Calculated properties

- Cs2W3O12Te [No. 173]: LDA, Reuss's bound, as under hydrostatic pressure bulk modulus 58 GPa
- dicalcium nitride [No. 166]: revPBE+D3, Reuss's bound, as under hydrostatic pressure bulk modulus 36 GPa; vs observed: bulk modulus 45 GPa (synchrotron powder XRD in a diamond-anvil cell at room temperature)
- dolomite calcium magnesium carbonate: r2SCAN+D3 bulk modulus 102 GPa; vs observed: bulk modulus 94.9 GPa (dolomite, single crystal, 298 K, adiabatic)
- lead bromofluoride [No. 129]: SCAN, Reuss's bound, as under hydrostatic pressure bulk modulus 35 GPa
- orthorhombic perovskite OsNaO3: LDA bulk modulus 170 GPa; vs observed: bulk modulus 152 GPa (orthorhombic perovskite, synchrotron XRD compression to 41 GPa)
- zinc-blende indium(III) antimonide: optB88-vdW bulk modulus 38 GPa; vs observed: bulk modulus 45.6 GPa (zincblende, ultrasonic)
- lillianite (Bi2Pb3S6): MS2 bulk modulus 53 GPa
- beta-brass (CuZn) [Pm-3m]: vdW-DF-cx bulk modulus 132 GPa; vs observed: bulk modulus 116.2 GPa (from measured elastic constants)
- A15 Mo3Si [Pm-3n]: vdW-DF2 bulk modulus 212 GPa
- fluorite-type SrCl2 [Fm-3m]: B3LYP bulk modulus 34 GPa; vs observed: bulk modulus 36.81 GPa (fluorite, single crystal, 298 K, adiabatic, Hill average from single-crystal elastic constants, Brillouin scattering)
- alpha-cobalt [No. 194]: rev-vdW-DF2 bulk modulus 229 GPa; vs observed: bulk modulus 181.5 GPa
- chalcopyrite cadmium silicon phosphide: vdW-DF3-opt2 bulk modulus 79 GPa; vs observed: bulk modulus 97 GPa (chalcopyrite)
- rhombohedral boron carbide: revTPSS bulk modulus 231 GPa; vs observed: bulk modulus 233.3 GPa (rhombohedral boron carbide, ceramic, 300 K, resonant ultrasound spectroscopy)
- matlockite-type barium fluoride chloride [No. 129]: LDA bulk modulus 56 GPa; vs observed: bulk modulus 44 GPa (single crystal, 298 K, ultrasonic pulse echo and Brillouin scattering)
- rock-salt europium monosulfide: revPBE bulk modulus 47 GPa; vs observed: bulk modulus 61 GPa (cubic)
- NaSi3BO8 [P-1]: PET-OMAD, Reuss's bound at 300 K, on a structure that the potential relaxed and DFT didn't bulk modulus 61 GPa; vs observed: bulk modulus 69 GPa (reedmergnerite, single crystal, high-pressure X-ray diffraction)